Calculated properties

[MACE-MPA-0 (machine-learned potential)] In₂AlP₂As (Cm) (remark: without LO-TO splitting): ω_max(Γ) = 409 1/cm
[PET-OMat-S (machine-learned potential)] Sr₃CaO (Pm3̄m) (remark: without LO-TO splitting): ω_max(Γ) = 169 1/cm
[SevenNet-0 (machine-learned potential)] Co₂NiMoO₆ (R3) (remark: without LO-TO splitting): ω_max(Γ) = 724 1/cm
[EAM (force field)] Ta₇Pd₆ (R3̄m) (remark: without LO-TO splitting): ω_max(Γ) = 285 1/cm
[Stillinger-Weber (force field)] Cd₃Hg₄STe₆ (R3m) (remark: without LO-TO splitting): ω_max(Γ) = 326 1/cm
[PBEsol+D3] CdZnSe2 (P3m1), -3.6% biaxial strain in the (0001) plane (remark: without LO-TO splitting): ω_max(Γ) = 237 1/cm
[WC] orthorhombic FeTe₂ (remark: without LO-TO splitting): ω_max(Γ) = 269 1/cm
[GGA-PBEsol] Co6InSb (P4/mmm) (remark: without LO-TO splitting): ω_max(Γ) = 258 1/cm
[GGA-PBEsol] UBi₂ (Pnma) (remark: without LO-TO splitting): ω_max(Γ) = 128 1/cm
[r2SCAN+D3(BJ)] α-KrF₂ (I4/mmm), under an applied pressure of 4 GPa (remark: without LO-TO splitting): ω_max(Γ) = 500 1/cm
[MACE-MPA-0 (machine-learned potential)] U₂IrC₂ (I4/mmm) (remark: without LO-TO splitting): ω_max(Γ) = 528 1/cm
[SevenNet-l3i5 (machine-learned potential)] Gd₃Pt₂AuIn₃ (P6̄2m) (remark: without LO-TO splitting): ω_max(Γ) = 147 1/cm
[EAM (force field)] Ta₃W₂Co (Cmmm) (remark: without LO-TO splitting): ω_max(Γ) = 210 1/cm
[MACE-MPA-0 (machine-learned potential)] Fe₃Co (Immm) (remark: without LO-TO splitting): ω_max(Γ) = 281 1/cm
[GGA-PBEsol] Cs₂SiF₆ (Fm3̄m) (remark: without LO-TO splitting): ω_max(Γ) = 703 1/cm [experiment: highest zone-centre phonon = 723 cm⁻¹ (powder, infrared absorption in Nujol mull)]
[PET-OMat-S (machine-learned potential)] Cu₂Mn₂TeO₆ (C2/m) (remark: not the ground state; without LO-TO splitting): ω_max(Γ) = 622 1/cm